First-principles data

AMSET without the carriers' screening of phonons (r2SCAN's bands fitted to HSE06's, with spin-orbit coupling) run on BiGa2S4 (P4/nnc) finished: share of polar phonons in the pure crystal's scattering of electrons at 600 K = 96 %, ratio of the best axis's peak power factor with electrons at 600 K by AMSET to the worst axis's at that doping = 1.1, peak power factor with electrons at 600 K by AMSET along the best axis = 1.2 μW/(cm K²), conductivity with 10¹⁹ electrons per cm³ at 600 K by AMSET = 1 S/cm, mobility with 10¹⁹ electrons per cm³ at 600 K by AMSET = 1 cm²/(V s)
HSE06 run on bismuth orthotantalate (P-1, triclinic) finished: calculated least direct gap = 4.20 eV, calculated band gap with spin-orbit coupling = 3.80 eV [expt.: band gap 3.06 eV (powder, UV-vis diffuse reflectance), band gap 2.77 eV (powder, UV-visible diffuse reflectance)]
r2SCAN run on Ba2U2O7 (Imma) finished: volume = 17.3 Å³ per atom
r2SCAN run on Fe-Ni compound Fe5Ni3 (Cmmm, orthorhombic) finished: width of the hyperbolic range of photon energy = 0.00 eV, chroma C* = 1, lightness L* = 80, redness a* = 0.00, yellowness b* = 1, least plasma energy over polarisations = 6.21 eV
ensemble Monte Carlo (on r2SCAN's valleys corrected by HSE06) run on GeSiSe3 (C2/m) finished: fall of the electrons' velocity between the field of its maximum and twice that field = 20 %, maximum drift velocity of electrons = 1.42 10⁷ cm/s, field at which electrons reach 90% of their maximum velocity = 60 kV/cm, electron mobility along the field by Monte Carlo = 330 cm²/(V s), field at the electrons' peak velocity = 89 kV/cm, mean energy of electrons at 20 kV/cm = 0.047 eV
r2SCAN run on Hg2CuBSe4 (I-4, tetragonal) finished: volume = 22.4 Å³ per atom
r2SCAN with the gap of HSE06, with independent particles run on K2GeAs2 (Ibam, orthorhombic) finished: highest principal refractive index at 1310 nm = 2.86
HSE06 with spin-orbit coupling run on B20 RuGe (P213) finished: band gap with spin-orbit coupling in HSE06 = 0.51 eV, spin splitting at the valence edge in HSE06 = 85 meV, spin splitting at the conduction edge in HSE06 = 95 meV, valley splitting of the valence edge in HSE06 = 85 meV, excess of the least direct gap over the band gap with spin-orbit coupling in HSE06 = 0.09 eV [expt.: band gap 0.15 eV (B20 cubic, ceramic, electrical resistivity)]
r2SCAN run on lanthanum zinc manganese oxide (La2ZnMnO6) (R-3, rhombohedral) finished: net magnetic moment = 0.00 μB per atom
r2SCAN run on (112) Cu3La4O4S4 surface (I-42m, tetragonal) finished: surface energy = 0.81 J/m²
r2SCAN+rVV10 run on BiSrBS4 (C2/m, monoclinic) finished: formation energy = -1.07 eV per atom
r2SCAN, from the elastic constants run on zirconium telluride (ZrTe4) (P4/mcc, tetragonal) finished: longitudinal sound speed of a polycrystal = 3.13 km/s, shear sound speed of a polycrystal = 1.94 km/s, Debye temperature from the elastic constants = 197 K
HSE06, on the structure from r2SCAN+U run on barium manganese oxide (BaMn2O4) (P21/m, monoclinic) finished: electronic permittivity = 4.18
r2SCAN run on strontium zinc chloride (SrZnCl4) (I41/a, tetragonal) finished: net magnetic moment = 0.00 μB per atom
HSE06 run on Hg2GeS4 (I-42m, tetragonal) finished: calculated band gap = 2.03 eV
HSE06 with spin-orbit coupling run on ordered GeSe0.5S0.5 (P21/m, monoclinic) finished: calculated band gap = 1.53 eV [expt.: GeSe0.5S0.5 (alloy, Pnma): band gap 1.28 eV (optical absorption)]
r2SCAN run on molybdenum boride (Mo3B4) (Immm, orthorhombic) finished: calculated band gap = 0.00 eV
HSE06 run on Sc3GeN2 (C2/m) finished: calculated band gap = 0.00 eV
r2SCAN run on mercury zinc selenide (HgZn2Se3) (Cc, monoclinic) finished: lattice thermal conductivity in its best direction at 300 K by the Boltzmann equation in r2SCAN = 1.76 W/(m K)
r2SCAN run on Sc-Ti-Al compound ScTi2Al5 (I4/mmm, tetragonal), (114) surface finished: work function = 4.18 eV
r2SCAN run on tantalum germanide (Ta2Ge) (Pnma, orthorhombic) finished: density = 14.28 g/cm³, energy above competing phases = 6 meV/atom, cohesive energy = 6.93 eV/atom, states at Fermi level = 0.33 per eV per atom
r2SCAN+U with the gap of HSE06, with independent particles run on Mn2CrSbO6 (R3) finished: film's extinction coefficient k at 248 nm = 0.37, film's refractive index n at 248 nm = 2.31
r2SCAN run on magnesium cadmium zinc sulfide (Mg2CdZnS4) (Pmn21, orthorhombic) finished: electronic permittivity by r2SCAN = 4.51
r2SCAN+rVV10 run on NaNdC2O6 (Pmc21, orthorhombic) finished: density = 4.21 g/cm³, energy above competing phases = -45 meV/atom